Simulation summary

According to r2SCAN+rVV10//rev-vdW-DF2, CH₃CH₂CH₂CH₃ adsorbed on the Si-terminated TiSi(210) surface (b < c < a) (remark: the same calculation in rev-vdW-DF2 missed its lab check) has an adsorption energy, with more negative values meaning stronger binding of -0.52 eV and a formation energy referenced to gas-phase CH₄ and H₂ of 1.69 eV.
According to PW6B95-D3(BJ)//ωB97X-D3(BJ), the ligand-exchange pathway from GeCl₄ + SiH₂Cl₂ to GeHCl₃ + SiHCl₃ in the gas phase (remark: not checked against measurements) has an enthalpy change from reactants to products at 298 K of -34.8 kJ mol⁻¹.
At the a collision-limit estimate on r2SCAN-D4//PBE0-D3(BJ) with Lindemann falloff level, the gas-phase reaction MoO2F → MoO2 + F (remark: not checked against measurements) shows a log10 of an upper bound on the rate constant in s⁻¹ at 300 °C, in 100 Pa of N₂ of -38.6.
At the ωB97M-V//ωB97X-D3(BJ) level, gaseous LaOF (name: fluorooxolanthanum) (remark: the ion may have a lower form) shows a proportion of La 6s character in the extra electron's orbital in the optimised anion structure of 59 %, a proportion of La 5d character in the extra electron's orbital in the optimised anion structure of 6 %, a residual weight of the relaxed anion's extra-electron orbital after projecting out the occupied free-atom shells of 34 % and an rms radius of the anion orbital holding the extra electron after geometry relaxation of 3.2 Å.
According to PBEsol, a (111)-oriented surface of cubic Rh (rhodium metal) in Fm3̄m (unreconstructed) (remark: not checked against measurements) has an electron work function of 5.3 eV. In experiments on it, the work function is 5.6 eV ((111) face).
According to rev-vdW-DF2, AlH adsorbed on Al-terminated Al3Ta(110) has a net charge of the adsorbed species by Bader analysis of -0.43 e, a Δφ on adsorption at 1.4 nm² per adsorbate of 0.14 eV and an upper end of the adsorbate's harmonic vibrational spectrum of 1255 cm^-1.
According to r2SCAN, one F atom replacing one O atom in amorphous In-Ga-Zn oxide (In:Ga:Zn atomic ratio 1:1:2) (mean over sites, Fermi level at the conduction band minimum, against ½F2 and ½O2) (remark: a learned potential made the glass; not checked against measurements) has an E_form, charge state +1 of -0.89 eV.
According to r2SCAN+rVV10, HfO₂:Er (Pca2₁, 12.5% cation-site substitution, 3.12% of O sites vacant for charge balance) (stress-free, one quasi-random Hf28Er4O62 cell, uniform polarization reversal through the tetragonal structure) (remark: not checked against measurements) has a polarization reversal barrier of 39.7 meV per formula unit, a reaction energy of polarization switching, E_final − E_initial, without dopant rearrangement of 34.8 meV per formula unit and a spontaneous polarization Ps (half the switched charge along c) of 38.0 μC/cm².
According to ωB97M-V//ωB97X-D3(BJ), the gas-phase dissociation Sn(NMe2)⁺ → Sn⁺ + NMe2 (remark: not checked against measurements) has a ΔE_diss(0 K) of 3.19 eV.
According to PBE0-D3(BJ)//ωB97X-D3(BJ), the gas-phase dissociative electron attachment e⁻ + BMe2(StBu) → BMe(StBu) + CH3⁻ (remark: not checked against measurements) has a thermodynamic threshold (T = 0 K) of 4.12 eV.
At the RPBE//rev-vdW-DF2 level, the reaction TiF4* + Si* → TiF3* + SiF* on Si-terminated C54-TiSi2(111) (remark: the surface itself rearranges; the saddle is only one stage's, and another may be higher; DFT didn't follow the whole path) shows an E_act vs. separately adsorbed reactants of 0.73 eV.
According to ωB97X-D3(BJ), the product complex of the gas-phase protolysis Ir(C2H4)2Cp + HI → Ir(C2H4)2I + CpH (singlet) has a S − S(separated reactants) at 298 K and 1 bar of -164.1 J/(mol K) and a Hirshfeld partial charge summed over the first reactant's atoms of 0.22 e.